Computed values

GGA-PBE run on ZnMg3Te4 (No. 215), under biaxial strain of -2% in the (111) plane finished: calculated band gap Eg = 1.79 eV
r2SCAN meta-GGA run on GaInTe3 (No. 12) finished: ρ = 5.903 g/cm^3, mean NN distance = 2.782 Å, cell parameter a = 18.34 Å, lattice parameter b = 4.302 Å, cell length c = 8.320 Å, lattice parameter β (conventional cell) = 103.5 degrees
MS2 run on GaIn3Se3S, 2D slab (remark: doubtful) finished: hole conductivity effective mass (directional harmonic mean) = 6.428 m_0
GGA-PBE run on kesterite copper magnesium tin sulfide finished: average volume per atom = 21.2 Å³ per atom
GFN1-xTB (tight binding) run on anatase titanium dioxide (No. 141), under biaxial strain of +2% in the (001) plane finished: average volume per atom = 10.3 Å³ per atom [expt.: unstrained TiO2 (I41/amd): volume 11.36 Å³/atom (diffraction)]
DFT-LDA run on Ru2BaSrO6 (No. 121) (remark: doubtful: it includes the strain energy of another functional's geometry) finished: formation enthalpy = -2.22 eV atom⁻¹
GGA-PBEsol run on AlInCu2Te4 (No. 82), -2.4% uniaxial deformation along [110] finished: cell length c = 12.33 Å, ρ = 5.807 g/cm^3, mean NN distance = 2.583 Å, shortest center-to-vertex distance in the Te coordination polyhedron = 2.540 Å, longest Te–X distance (X = first-shell neighbor) = 2.793 Å, ⟨ε⊥⟩ = 0.739 %
r2SCANh run on Ti2HfBa3O9 (No. 99), -3% uniaxial deformation along [001] finished: calculated minimum direct band gap = 3.053 eV
MACE-MPA-0 (machine-learned potential) run on AlPtCoTi (No. 47) finished: formation enthalpy = -0.71 eV atom⁻¹
RPBE run on GeSi3O8 (No. 5) (remark: doubtful: it includes the strain energy of another functional's geometry) finished: formation enthalpy = -2.34 eV atom⁻¹
GGA-PBE run on Sn2Cs2Br3I3 (No. 47) finished: hole conductivity effective mass (directional harmonic mean) = 0.057 m_0
WC run on Si2GeSn (No. 160) finished: density of states within about 0.2 eV of the Fermi energy = 0.070 states/eV per atom